DFT results

## hexagonal NbB2 (P6/mmm), cell parameters taken from WB2
BLYP results
density of states within about 0.2 eV of the Fermi energy: 0.344 states/eV per atom
mean Fermi velocity ⟨vF⟩: 8.452 10⁵ m/s

## monoclinic LaY2Co4Ga2 (C2/m)
r2SCAN meta-GGA results
formation enthalpy: -0.33 eV/atom

## CaLaGdCu6 (P63/mmc)
r2SCAN meta-GGA results
remark: doubtful
energy relative to the P-6m2 ordering: -3.858 meV per atom

## monoclinic C3H9ClSi (P2_1/m), P = 2 GPa
TM results
remark: doubtful
mh* (harmonic average over directions): 1.680 m_e

## monoclinic Fe2Co5Ni5 (C2/m)
EAM (force field) results
Hill-averaged shear modulus GH: 64.76 GPa
Hill Young's modulus EH: 172.1 GPa
Poisson's ratio (Voigt–Reuss–Hill average): 0.329
longitudinal sound velocity vl (polycrystalline): 5.393 km/s
vt (polycrystal): 2.725 km/s
Debye characteristic temperature from elastic data: 407.7 K

## trigonal Ge2Ga2Te5 (P-3m1), biaxially strained by -0.5% in the (0001) plane
rev-vdW-DF2 results
density of states within about 0.2 eV of the Fermi energy: 0.380 states/eV per atom
mean in-plane normal stress in the tension-positive convention: -0.374 GPa

## monoclinic C12H8AuN5O3 (C2), biaxially strained by +1.5% in the (001) plane
r2SCAN+D4+SOC results
strain-induced change in total energy: 0.485 meV per atom
mean in-plane normal stress in the tension-positive convention: 0.449 GPa

## kawazulite (Bi2SeTe2)
optB88-vdW results
Hill-averaged shear modulus GH: 18.06 GPa
Hill Young's modulus EH: 45.21 GPa
C11: 71.19 GPa
C12: 18.69 GPa
C13: 19.32 GPa

## rhombohedral RbAuF6 (R-3), biaxially strained by -0.5% in the (0001) plane
DFT (PBEsol) results
strain-induced change in total energy: 0.423 meV per atom
mean in-plane normal stress in the tension-positive convention: -0.185 GPa

## triclinic C14H16N2Se6 (P-1), P = 4 GPa
rVV10 results
conduction-band effective mass: 1.53 m_e

## tetragonal Ti3Ru2Cu (P4/mmm), uniaxial strain ε = +0.8% along [001]
r2SCAN meta-GGA results
density of states within about 0.2 eV of the Fermi energy: 0.664 states/eV per atom
strain-induced change in total energy: 0.364 meV per atom
σ (uniaxial, tension positive): 1.376 GPa

## monoclinic AuAl (P2_1/m), uniaxial strain ε = +0.5% along [001]
optB88-vdW results
density of states within about 0.2 eV of the Fermi energy: 0.233 states/eV per atom

## monoclinic CdBr3 (C2)
PET-OMAD-S (machine-learned potential) results
formation enthalpy: -0.73 eV/atom

## orthorhombic MnPtFe4 (Cmmm)
PET-OMat-S (machine-learned potential) results
formation enthalpy: -0.05 eV/atom

## tetragonal Pu2InSi (P4/mmm)
DFT (PBEsol) results
remark: not the ground state
density of states within about 0.4 eV of the Fermi energy: 2.300 states/eV per atom
C11: 105.9 GPa
C12: 32.74 GPa
C13: 67.84 GPa
C33: 131.8 GPa
C44: 71.96 GPa

## cubic Xe (Im-3m)
DFT-LDA results
average volume per atom: 51.2 Å³/atom

## tetragonal Ba2ScBiN6 (P4/mmm), uniaxial strain ε = +0.8% along [110]
HISS results
average volume per atom: 15.9 Å³/atom

## Nb4MgC2As (P-6m2)
PET-OMAD-S (machine-learned potential) results
remark: without LO-TO splitting
highest phonon wavenumber at q = 0 (without LO–TO splitting): 628 cm⁻¹

## orthorhombic RbKLi2Cd2Te4 (C222)
DFT (PBEsol) results
conduction-band effective mass: 0.15 m_e

## C3H6N8 (P-1), +1% biaxial strain in the (001) plane
r2SCAN+D4 results
average volume per atom: 8.5 Å³/atom
measured: unstrained C3H6N8 (P-1): volume = 8.57 Å³/atom (150 K, diffraction)

## rhombohedral In3BP4 (R3m)
rSCAN results
remark: doubtful: it includes the strain energy of another functional's geometry
formation enthalpy: -0.06 eV/atom

## orthorhombic Ba2LiAuIn4 (Amm2)
PET-OMat-S (machine-learned potential) results
average volume per atom: 29.9 Å³/atom

## monoclinic Pb2HgS2Br2 (C2/m)
r2SCAN+rVV10 results
average volume per atom: 29.8 Å³/atom

## C17H10FN3O2 (P-1), at 1.5 GPa
HSE06+D3(BJ) results
remark: without LO-TO splitting
highest phonon wavenumber at q = 0 (without LO–TO splitting): 3324 cm⁻¹